Formula & Space group & System & Method & Remark & Result & measured \\
\hline
PbSc2HfO6 & R3, #146 & - & PBEsol & - & energy of formation -3.04 eV per atom & - \\
AgRhS2 & R-3m, #166 & - & r²SCAN & - & mean electron mass 0.30 electron masses & - \\
ZnCd5Se6 & C2, #5 & - & PBEsol & - & volume 24.0 Å³ per atom & - \\
WNb2Mo3 & P4/mmm & - & PET-OMAD-S (machine-learned potential) & - & elastic constant C44 63.03 GPa; Poisson's ratio (Hill average) 0.344; longitudinal speed of sound in a polycrystal 5.397 km/s; transverse speed of sound in a polycrystal 2.633 km/s; elastic Debye temperature 349.2 K & - \\
MoNi5 & Cmmm, #65 & - & LDA & - & density of states within about 0.2 eV of the Fermi level 0.902 states/eV per atom & - \\
CdTiO3 & Cmc2_1, #36 & - & HSE12 & - & calculated smallest direct gap 4.247 eV & CdTiO3 (Pnma): band gap 2.8 eV (powder, diffuse reflectance) \\
Y3LuSb2Te2 & Cm, #8 & - & HISS & - & density of states within about 0.4 eV of the Fermi level 0.341 states/eV per atom; energy of mixing from Y2SbTe and Lu2SbTe in the R-3m structure -0.276 meV/atom & - \\
InB2P3 & P3m1 & - & SevenNet-0 (machine-learned potential) & doubtful: the cell is unstable against strain in DFT & bulk modulus 77 GPa & - \\
zinc-blende CdSe & F-43m & -1% uniaxial strain along [110] & M08-HX & - & calculated band gap 3.73 eV & unstrained CdSe (zincblende, F-43m): band gap 1.7 eV (300 K) \\
InGaTe & P3m1 & -1% uniaxial strain along [0001] & r²SCAN & - & volume 27.5 Å³ per atom & - \\
Sc3RhIn2 & P4/mmm, #123 & - & r²SCAN & - & density of states within about 0.2 eV of the Fermi level 0.581 states/eV per atom & - \\
RbKLi2Te2 & P4mm, #99 & - & PBEsol & - & elastic constant C33 29.68 GPa; elastic constant C44 9.34 GPa; Poisson's ratio (Hill average) 0.258; longitudinal speed of sound in a polycrystal 3.156 km/s; transverse speed of sound in a polycrystal 1.801 km/s; elastic Debye temperature 191.4 K & - \\
Mg3ZnTe4 & P-43m, #215 & - & AM05 & - & lowest optical phonon at the zone centre (negative if imaginary) 53.17 cm⁻¹; mean electronic relative permittivity 6.184; long-wavelength refractive index (mean over directions) 2.487; birefringence (extraordinary less ordinary index) 0.000 & - \\
SrHfSi2O7 & Cmcm, #63 & - & SevenNet-l3i5+D3(BJ) (machine-learned potential) & - & shear modulus (Hill average) 43.07 GPa; Young's modulus (Hill average) 112.7 GPa; Poisson's ratio (Hill average) 0.309; longitudinal speed of sound in a polycrystal 5.559 km/s; transverse speed of sound in a polycrystal 2.925 km/s; elastic Debye temperature 413.9 K & - \\
CaNiCu & Imma, #74 & - & PET-OMat-S (machine-learned potential) & - & bulk modulus 80 GPa & - \\
ZnAlSbS & R3m, #160 & at the lattice parameters of ZnAlAsS & r²SCAN & doubtful: the gap is so narrow that the bands may be crossed or inverted & calculated band gap 0.12 eV & - \\